ZnO (F-43m), (110) surface, 6.4 Å film by PBEsol → ionisation energy 6.0 eV; vs lab value: ZnO (P63mc): ionisation energy 7.3 eV (n-type, photoelectric emission)
Bi1 Sb1 Sn1 Te4 (R3m), two-dimensional crystal, 2 layers by rev-vdW-DF2 (remark: doubtful) → ionisation energy 5.0 eV
Ruddlesden–Popper Cs<sub>2</sub>CdCl<sub>4</sub> (I4/mmm), (1 0 0) facet, 10.8 Å film by HSE06 → ionisation energy 6.8 eV
Mo1 Se3 Te1 W1 (Pmn2<sub>1</sub>), two-dimensional crystal, 1 layer by PBE+D3(BJ) (remark: doubtful) → ionisation energy 5.2 eV
Bi2 O2 Se1 (I4/mmm), (1 0 1) facet, 7.5 Å film by PBE+D4 → ionisation energy 4.8 eV; vs lab value: Bi2 O2 Se1 (I4/mmm): ionisation energy 5.1 eV (n-type, valence band level)
KO3Cl (Pnma), (100) surface, 6.9 Å film by HSE06@PBE → ionisation energy 7.7 eV
Br6 Sn1 Zn1 (R3), two-dimensional crystal, 1 layer by HSE06@PBE → ionisation energy 8.0 eV
zircon (ZrSiO<sub>4</sub>), (1 1 0) facet, 4.7 Å film by r2SCAN → ionisation energy 8.1 eV
rutile TiO<sub>2</sub>, (0 0 1) facet, 4.5 Å film by PBEsol → ionisation energy 5.5 eV; vs lab value: ionisation energy 7.57 eV (single crystal, (001) face, UPS work function plus XPS valence-band edge)
HfZrO4 (Pmmn), (010) surface, 3.6 Å film by PBE → ionisation energy 6.3 eV
As2 S3 (P-1), two-dimensional crystal, 2 layers by r²SCAN+D3(BJ) → ionisation energy 5.8 eV
BN (F-43m), (110) surface, 5.1 Å film by PBE0@PBE → ionisation energy 7.8 eV
WSe2, sheet by LDA → ionisation energy 5.4 eV
B6 P1 (R-3m), (0001) facet, 7.9 Å film by PBE+D3(BJ) → ionisation energy 5.5 eV
Pt1 S4 Sn1, two-dimensional crystal by PBEsol → ionisation energy 6.0 eV
S3 Se1 Sn2 (C2/m), two-dimensional crystal, 1 layer by rev-vdW-DF2 → ionisation energy 6.3 eV